Computed values

As measured, CsErZnTe3 (Cmcm) has a volume of 35.01 Å³/atom (153 K, diffraction). Calculations on CsErZnTe3 [Cmcm] with DFT (LDA) yield a mean atomic volume of 32.8 Å³ per atom.
Measurements on Ba2YCu3O7 (Pmmm) find a volume of 13.28 Å³/atom (diffraction). With vdW-DF2, we obtain for orthorhombic Ba2YCu3O7 a mean atomic volume of 14.6 Å³ per atom.
Measurements on SrBi2O6 (P-31m) find a volume of 15.77 Å³/atom (diffraction). Calculations on SrBi2O6 [P-31m] with HSE06+D3 yield a mean atomic volume of 15.4 Å³ per atom.
Experimentally, LaP (Fm-3m) has a volume of 27.18 Å³/atom (diffraction). With BEEF-vdW, we obtain for rock-salt LaP a mean atomic volume of 27.9 Å³ per atom.